Q: What does GGA-PBE give for rhombohedral ordered Ge0.125Si0.875 (space group R3m, rhombohedral) ((0001) biaxial strain, ε = +1.6%)?
A: The reciprocal of the direction-averaged inverse hole effective mass is 0.213 m0.

As measured, unstrained MgMn6Sn6 (P6/mmm) has a = 5.524, c = 9.037 Å (single crystal, XRD).
Q: What does GGA-PBEsol give for hexagonal MgMn6Sn6 (space group P6/mmm, hexagonal) ((0001) biaxial strain, ε = -0.5%)?
A: The unit-cell edge length a is 5.336 Å, the cell parameter along the c axis is 8.815 Å, the D_calc is 8.146 g/cm³, the average distance from each atom to its closest neighbor is 2.700 Å, the d_min(Mn–first shell) is 2.668 Å and the longest center-to-vertex distance in the Mn coordination polyhedron is 2.745 Å.

When unstrained TiN (rock-salt (B1), Fm-3m) is measured, the band gap is 0 eV (a metal, no gap).
Task: estimate the r²SCAN result for rock-salt TiN (space group Fm-3m) (+1% uniaxial strain along [110], other dimensions held).
Answer: calculated band gap 0.00 eV

Task: estimate the GGA-PBE result for LaNiBN (space group P4/nmm) (+3% biaxial strain in the (100) plane).
Answer: density of states within about 0.2 eV of the Fermi energy 0.452 states/eV per atom, strain energy 13.66 meV per atom and average in-plane stress (σxx + σyy)/2 (tensile > 0) 5.313 GPa